{"formula": "trigonal MoSeTe", "sg": "P-3m1", "xc": "LDA", "remark": "doubtful: it includes the strain energy of another functional's geometry", "ΔEf [eV atom⁻¹]": -0.49}
{"formula": "VPBr", "sg": "P63mc", "xc": "PBE+D3(BJ)", "V/N [Å^3/atom]": 18.2}
{"formula": "(001) cotunnite-type BaF2 surface", "case": "d_slab = 12.0 Å", "xc": "GGA-PBE", "mean nearest-neighbor separation [Å]": 2.599, "vertical distance between the film's topmost and bottommost nuclei [Å]": 10.41, "closest atom–atom distance [Å]": 2.556}
{"formula": "Ge2SSe", "case": "neutral Ge on the Se site in a sheet, 32-atom supercell, referenced to the pure elements", "xc": "GGA-PBE", "remark": "doubtful: it includes the strain energy of another functional's geometry", "E_f [eV]": 1.90}
{"formula": "(0001) hexagonal Ru3Ga surface", "sg": "P6_3/mmc", "case": "d_slab = 6.5 Å", "xc": "BLYP", "remark": "doubtful: it includes the strain energy of another functional's geometry", "γ_surf [J m⁻²]": 1.00}
{"formula": "(111) diamond cubic Si surface", "sg": "Fd-3m", "case": "12.6 Å layer with hydrogen surface passivation", "xc": "GGA-PBE", "electron affinity χ [eV]": 3.78}
{"formula": "orthorhombic Y4SeSTe4", "sg": "Imm2", "xc": "HSE06@PBE", "calculated largest Eg near the Fermi energy [eV]": 1.535, "calculated energy of the lowest unoccupied state relative to the highest occupied state [eV]": 1.535}
{"formula": "monoclinic Ge3Si7", "sg": "Cm", "case": "neutral Si-site vacancy (site 3 of 7), 30-atom supercell", "xc": "GGA-PBE", "mean radial displacement of the defect's first coordination shell (positive outward) [Å]": -0.168, "largest displacement of a host atom [Å]": 0.235}
{"formula": "hexagonal NbSiC2", "sg": "P6_3mc", "xc": "LDA", "a [Å]": 3.163, "c-axis lattice parameter [Å]": 11.01, "mass density [g/cm³]": 5.051, "mean nearest-neighbor separation [Å]": 1.941, "closest atom–atom distance [Å]": 1.904}
{"formula": "orthorhombic NiGe", "sg": "Pnma", "xc": "GGA-PBEsol", "a [Å]": 5.323, "b [Å]": 3.426, "c-axis lattice parameter [Å]": 5.741, "mass density [g/cm³]": 8.330, "mean nearest-neighbor separation [Å]": 2.323, "closest atom–atom distance [Å]": 2.323, "expt.": "a = 5.4, b = 3.45, c = 5.85 Å (powder, X-ray diffraction, on the paper's own axes)"}
{"formula": "(11-20) wurtzite SiGe surface", "sg": "P6_3mc", "case": "9.9 Å layer with hydrogen surface passivation", "xc": "GGA-PBE", "E_surf with the bulk solid and H2 molecules as reference states [J m⁻²]": 0.229}
{"formula": "tetragonal Mn6Ga2CN", "sg": "P4/mmm", "xc": "GGA-PBE", "N(E) within ~0.4 eV of EF [states/eV per atom]": 0.829, "DOS spin polarization near EF [%]": -25.46, "maximum local spin moment [μB]": 1.332}
{"formula": "hexagonal IrRhCu6", "sg": "P-6m2", "case": "neutral Ir on the Cu site (site 1 of 2), 24-atom supercell", "xc": "r²SCAN", "mean radial displacement of the defect's first coordination shell (positive outward) [Å]": 0.021, "largest displacement of a host atom [Å]": 0.050}
{"formula": "BiSb3Se4Te2", "case": "neutral Se vacancy (site 3 of 4) in a sheet, 20-atom cell, from the pure elements", "xc": "GGA-PBE", "remark": "doubtful: it includes the strain energy of another functional's geometry", "E_f [eV]": 1.27}
{"formula": "(100) monoclinic NiAl5 surface", "sg": "C2/m", "case": "d_slab = 20.0 Å", "xc": "MEAM (force field)", "γ_surf [J m⁻²]": 0.65}
{"formula": "AlIn5P2As3Sb", "sg": "P1", "xc": "r²SCAN", "harmonic mean of the directional hole effective masses [m_e]": 0.140, "mixing energy relative to Al6P2As3Sb and In6P2As3Sb in the Cm structure [meV per atom]": -4.175}
{"formula": "cubic Si5C3", "sg": "P-43m", "case": "In replacing Si (next to 4 Si), site fraction 1/20", "xc": "r²SCAN", "remark": "doubtful: the moment doesn't fit the electron count, so bands are partly filled on this k-mesh", "calculated energy of the lowest unoccupied state relative to the highest occupied state [eV]": 0.000}
{"formula": "PbTiBr6", "sg": "R3", "xc": "LDA", "V/N [Å^3/atom]": 29.5}
{"formula": "(10-10) anti-CdI2-type Ti2O surface", "sg": "P-3m1", "case": "d_slab = 15.5 Å", "xc": "GGA-PBE", "γ_surf [J m⁻²]": 2.61}
{"formula": "monoclinic SiO2", "sg": "C2", "case": "N replacing O (site 5 of 5), 12.5% N doping", "xc": "GGA-PBEsol", "calculated largest Eg near the Fermi energy [eV]": 4.249, "calculated energy of the lowest unoccupied state relative to the highest occupied state [eV]": 0.498, "expt.": "undoped SiO2 (quartz, P3121): band gap 9.0 eV (approximate)"}
{"formula": "orthorhombic In2Ga2P3As", "sg": "Cmm2", "case": "neutral As on the In site, 32-atom supercell", "xc": "r²SCAN", "mean radial displacement of the defect's first coordination shell (positive outward) [Å]": -0.008, "largest displacement of a host atom [Å]": 0.106}
{"formula": "rhombohedral Al5P2As3", "sg": "R3m", "xc": "SevenNet-0 (machine-learned potential)", "V/N [Å^3/atom]": 22.4}
{"formula": "(11-20) rhombohedral MgScAlO4 surface", "sg": "R3m", "case": "d_slab = 6.5 Å", "xc": "GGA-PBEsol", "γ_surf [J m⁻²]": 1.29}
{"formula": "InAlGa2O6", "sg": "R3", "case": "Pb substituting for In, 1 in 4", "xc": "GGA-PBE", "a [Å]": 5.158, "c-axis lattice parameter [Å]": 13.86, "average distance from the dopant site to its 6 nearest neighbors [Å]": 2.331, "relative change in volume per atom [%]": 1.635}
{"formula": "tetragonal BaFe2S4", "sg": "I4/m", "xc": "PET-OMat-S (machine-learned potential)", "ΔEf [eV atom⁻¹]": -0.89}
{"formula": "epsilon-Ag3Sn", "sg": "Pmmn", "xc": "GGA-PBE", "N(E) within ~0.2 eV of EF [states/eV per atom]": 0.277}
{"formula": "Ba2CaPbTi4O12", "sg": "I4mm", "xc": "SevenNet-0 (machine-learned potential)", "V/N [Å^3/atom]": 13.2}
{"formula": "ferroelectric LiTaO3", "case": "neutral O-site vacancy, 40-atom supercell, referenced to the pure elements", "xc": "r²SCAN+D3(BJ)", "E_f [eV]": 7.03}
{"formula": "(111) gamma′-Ni3Al surface", "case": "d_slab = 4.1 Å", "xc": "SevenNet-l3i5 (machine-learned potential)", "γ_surf [J m⁻²]": 1.84}
{"formula": "Li2Au5", "sg": "C2/m", "xc": "PET-OMAD-S (machine-learned potential)", "lowest Γ-point phonon frequency excluding acoustic modes (imaginary reported as negative) [1/cm]": 41.88}
{"formula": "PbSnI4", "case": "freestanding sheet", "xc": "GGA-PBEsol", "electron affinity χ [eV]": 3.87}
{"formula": "Zr2TiPtSi4", "sg": "Pm", "case": "neutral Zr vacancy (14-fold site), 32-atom cell", "xc": "r²SCAN", "remark": "doubtful: the average over energy may be far from the value at the Fermi level itself, and can even change the other way", "N(E) within ~0.4 eV of EF [states/eV per atom]": 0.478}